compound & symmetry & theory & result & experiment \\
\hline
Al2O2BrCl & Pm & r²SCAN+rVV10 & net magnetic moment μ 0.0 μ_B/atom & - \\
Hg3SO4 & C2/m & r²SCAN+D4 & mean atomic volume 19 Å³ per atom & - \\
beryllium boride (BeB2) & P6/mmm & r²SCAN & mean atomic volume 7 Å³ per atom & - \\
CuPS3 & C2221 & r²SCAN, on the structure from r²SCANh & electronic contribution to the dielectric constant (r2SCAN) 7.34 & - \\
strontium yttrium oxide (SrY2O4) & Fd-3m & r²SCAN+U & net magnetic moment μ 0.0 μ_B/atom & - \\
K2OsCOBr5 & Pnma & r²SCAN+rVV10 & current spin polarization P (maximized over direction) 0.0 %; largest altermagnetic splitting between spin-up and spin-down bands 0.00 eV; average altermagnetic (AM) splitting of opposite-spin bands 0.000 eV; energy by which the lowest altermagnetic ordering is favored over its best non-AM competitor -3.3 meV per magnetic atom & - \\
K2ZrO3 & C2/m & r²SCAN & mean atomic volume 15 Å³ per atom & K2ZrO3 (Pnma): volume 18.20 Å³/atom (diffraction) \\
BaPtSb & P-6m2 & r²SCAN+rVV10 & formation enthalpy -1.1 eV/atom & - \\
ScNiSi & C2/m & r²SCAN & mean atomic volume 15 Å³ per atom & ScNiSi (Pnma): volume 14.81 Å³/atom (diffraction) \\
AcTe2S & Cmcm & optB86b-vdW & net magnetic moment μ 0.0 μ_B/atom & - \\
barium ruthenium antimonide (BaRu2Sb2) & I4/mmm & r²SCAN+rVV10 & mean atomic volume 24 Å³ per atom & - \\
iron vanadium oxide (Fe3V2O8) & C2/m & r²SCAN+U & volumetric mass density 4.65 g cm⁻³; E_hull (compound itself excluded from the hull) 84 meV per atom; DOS at EF 0.07 per eV per atom & - \\